At the MACE-MPA-0 (machine-learned potential) level, Sr3PbO4 (Pm-3m) (at the lattice parameters of Sr3CaO4) shows a polycrystalline longitudinal elastic wave velocity v_l of 5.186 km s⁻¹, a transverse sound velocity v_t of the polycrystalline aggregate of 2.876 km s⁻¹ and a Debye temperature (elastic) of 372.6 K. According to SevenNet-l3i5 (machine-learned potential), Cr3Mo5 (Im-3m) has a polycrystalline longitudinal elastic wave velocity v_l of 5.602 km s⁻¹, a transverse sound velocity v_t of the polycrystalline aggregate of 2.192 km s⁻¹ and a Debye temperature (elastic) of 304.7 K. At the GGA-PBEsol level, NiSeTe (P213) shows a polycrystalline longitudinal elastic wave velocity v_l of 4.527 km s⁻¹, a transverse sound velocity v_t of the polycrystalline aggregate of 2.395 km s⁻¹ and a Debye temperature (elastic) of 300.5 K. At the GGA-PBEsol level, IrFeZn6 (Pmm2) (remark: not the ground state) shows a polycrystalline longitudinal elastic wave velocity v_l of 4.550 km s⁻¹, a transverse sound velocity v_t of the polycrystalline aggregate of 2.296 km s⁻¹ and a Debye temperature (elastic) of 324.9 K. At the MACE-MPA-0 (machine-learned potential) level, NaPbRhH6 (F-43m) shows a polycrystalline longitudinal elastic wave velocity v_l of 3.244 km s⁻¹, a transverse sound velocity v_t of the polycrystalline aggregate of 1.481 km s⁻¹ and a Debye temperature (elastic) of 220.1 K. According to LDA, Lu4P3Bi (Pm-3m) has a polycrystalline longitudinal elastic wave velocity v_l of 4.286 km s⁻¹, a transverse sound velocity v_t of the polycrystalline aggregate of 2.559 km s⁻¹ and a Debye temperature (elastic) of 302.3 K. According to EAM (force field), MgPt2 (Fd-3m) (at the lattice parameters of MgNi2) has a polycrystalline longitudinal elastic wave velocity v_l of 4.662 km s⁻¹, a transverse sound velocity v_t of the polycrystalline aggregate of 1.998 km s⁻¹ and a Debye temperature (elastic) of 274.1 K. According to PET-MAD-S 1.6 (machine-learned potential), KHgBr3 (Pm-3m) has a polycrystalline longitudinal elastic wave velocity v_l of 3.037 km s⁻¹, a transverse sound velocity v_t of the polycrystalline aggregate of 1.560 km s⁻¹ and a Debye temperature (elastic) of 160.5 K. At the MACE-MPA-0 (machine-learned potential) level, Pt7Ni (Fm-3m) shows a polycrystalline longitudinal elastic wave velocity v_l of 4.120 km s⁻¹, a transverse sound velocity v_t of the polycrystalline aggregate of 1.816 km s⁻¹ and a Debye temperature (elastic) of 246.4 K. According to GGA-PBEsol, CoCu5 (P2/m) has a polycrystalline longitudinal elastic wave velocity v_l of 5.383 km s⁻¹, a transverse sound velocity v_t of the polycrystalline aggregate of 2.726 km s⁻¹ and a Debye temperature (elastic) of 407.4 K. At the HSE level, La2GaTe (R-3m) shows a polycrystalline longitudinal elastic wave velocity v_l of 3.762 km s⁻¹, a transverse sound velocity v_t of the polycrystalline aggregate of 2.018 km s⁻¹ and a Debye temperature (elastic) of 209.9 K. At the GGA-PBEsol level, Co3IrNi2 (P2/m) shows a polycrystalline longitudinal elastic wave velocity v_l of 5.980 km s⁻¹, a transverse sound velocity v_t of the polycrystalline aggregate of 3.341 km s⁻¹ and a Debye temperature (elastic) of 495.6 K. According to GGA-PBEsol, MoMn2AlB4 (Pmmm) has a polycrystalline longitudinal elastic wave velocity v_l of 8.353 km s⁻¹, a transverse sound velocity v_t of the polycrystalline aggregate of 4.990 km s⁻¹ and a Debye temperature (elastic) of 790.6 K. According to PET-MAD-S 1.6 (machine-learned potential), Li9NTe3 (Pm-3m) has a polycrystalline longitudinal elastic wave velocity v_l of 4.492 km s⁻¹, a transverse sound velocity v_t of the polycrystalline aggregate of 2.783 km s⁻¹ and a Debye temperature (elastic) of 352.9 K. At the GGA-PBEsol level, TaWCr2C4 (C2/m) shows a polycrystalline longitudinal elastic wave velocity v_l of 6.941 km s⁻¹, a transverse sound velocity v_t of the polycrystalline aggregate of 3.925 km s⁻¹ and a Debye temperature (elastic) of 612.4 K. According to r²SCAN, Fe2Rh5Si (Pbam) has a polycrystalline longitudinal elastic wave velocity v_l of 6.068 km s⁻¹, a transverse sound velocity v_t of the polycrystalline aggregate of 3.206 km s⁻¹ and a Debye temperature (elastic) of 450.4 K. According to MACE-MPA-0 (machine-learned potential), Cs2NpBr6 (Fm-3m) (remark: not the ground state) has a polycrystalline longitudinal elastic wave velocity v_l of 2.067 km s⁻¹, a transverse sound velocity v_t of the polycrystalline aggregate of 1.198 km s⁻¹ and a Debye temperature (elastic) of 114.4 K. According to PET-OMat-S (machine-learned potential), Ni6BBi2 (Fm-3m) has a polycrystalline longitudinal elastic wave velocity v_l of 3.542 km s⁻¹, a transverse sound velocity v_t of the polycrystalline aggregate of 0.668 km s⁻¹ and a Debye temperature (elastic) of 95.98 K. According to PET-OMat-S (machine-learned potential), GaSb (at the lattice parameters of InSb) has a polycrystalline longitudinal elastic wave velocity v_l of 3.181 km s⁻¹, a transverse sound velocity v_t of the polycrystalline aggregate of 2.201 km s⁻¹ and a Debye temperature (elastic) of 214.9 K. As measured, unstrained GaSb (zincblende, F-43m) has a Debye temperature of 266 K (300 K). According to r²SCAN, Ir7Hg (Fm-3m) has a polycrystalline longitudinal elastic wave velocity v_l of 5.016 km s⁻¹, a transverse sound velocity v_t of the polycrystalline aggregate of 2.742 km s⁻¹ and a Debye temperature (elastic) of 369.6 K. At the MACE-MPA-0 (machine-learned potential) level, Nb4GaTe8 (F-43m) shows a polycrystalline longitudinal elastic wave velocity v_l of 3.647 km s⁻¹, a transverse sound velocity v_t of the polycrystalline aggregate of 1.970 km s⁻¹ and a Debye temperature (elastic) of 216.5 K. According to PET-OMat-S (machine-learned potential), NpN2 (Fm-3m) has a polycrystalline longitudinal elastic wave velocity v_l of 5.243 km s⁻¹, a transverse sound velocity v_t of the polycrystalline aggregate of 2.598 km s⁻¹ and a Debye temperature (elastic) of 380.2 K. According to r²SCAN, MoAu5 (Cmmm) (remark: not the ground state) has a polycrystalline longitudinal elastic wave velocity v_l of 3.290 km s⁻¹, a transverse sound velocity v_t of the polycrystalline aggregate of 1.286 km s⁻¹ and a Debye temperature (elastic) of 166.9 K. According to PET-OMAD-S (machine-learned potential), Ag3TlTiS4 (P-43m) has a polycrystalline longitudinal elastic wave velocity v_l of 2.992 km s⁻¹, a transverse sound velocity v_t of the polycrystalline aggregate of 0.845 km s⁻¹ and a Debye temperature (elastic) of 98.42 K. According to PET-OMat-S (machine-learned potential), Ni7Pb (Fm-3m) has a polycrystalline longitudinal elastic wave velocity v_l of 4.891 km s⁻¹, a transverse sound velocity v_t of the polycrystalline aggregate of 2.434 km s⁻¹ and a Debye temperature (elastic) of 352.3 K. According to r²SCAN, antiperovskite Ba3SnO (Pm-3m) has a polycrystalline longitudinal elastic wave velocity v_l of 3.726 km s⁻¹, a transverse sound velocity v_t of the polycrystalline aggregate of 2.220 km s⁻¹ and a Debye temperature (elastic) of 228.9 K. According to PET-MAD-S 1.6 (machine-learned potential), rock-salt InSe (Fm-3m) (at 1.5 GPa) has a polycrystalline longitudinal elastic wave velocity v_l of 3.689 km s⁻¹, a transverse sound velocity v_t of the polycrystalline aggregate of 1.866 km s⁻¹ and a Debye temperature (elastic) of 214.2 K. Experimentally, InSe (hexagonal) at ambient pressure has a Debye temperature of 190 K. According to PET-MAD-S 1.6 (machine-learned potential), Ir7Ga (Fm-3m) has a polycrystalline longitudinal elastic wave velocity v_l of 4.808 km s⁻¹, a transverse sound velocity v_t of the polycrystalline aggregate of 2.747 km s⁻¹ and a Debye temperature (elastic) of 375.5 K. At the SevenNet-l3i5 (machine-learned potential) level, Cr6InP (Pm-3) (at the lattice parameters of Cr6AlP) shows a polycrystalline longitudinal elastic wave velocity v_l of 7.783 km s⁻¹, a transverse sound velocity v_t of the polycrystalline aggregate of 3.171 km s⁻¹ and a Debye temperature (elastic) of 472.6 K. According to r²SCAN, PdTe2 (Pa-3) has a polycrystalline longitudinal elastic wave velocity v_l of 3.640 km s⁻¹, a transverse sound velocity v_t of the polycrystalline aggregate of 1.679 km s⁻¹ and a Debye temperature (elastic) of 193.4 K. In experiments on PdTe2 (trigonal CdI2 type, P-3m1), the Debye temperature is 202 K (single crystal, calorimetric, thermal relaxation calorimetry). At the SevenNet-0 (machine-learned potential) level, TiRhCoCd (F-43m) shows a polycrystalline longitudinal elastic wave velocity v_l of 4.470 km s⁻¹, a transverse sound velocity v_t of the polycrystalline aggregate of 1.547 km s⁻¹ and a Debye temperature (elastic) of 212.8 K. According to GGA-PBEsol, InAlO3 (Pm-3m) has a polycrystalline longitudinal elastic wave velocity v_l of 7.048 km s⁻¹, a transverse sound velocity v_t of the polycrystalline aggregate of 3.759 km s⁻¹ and a Debye temperature (elastic) of 581.4 K.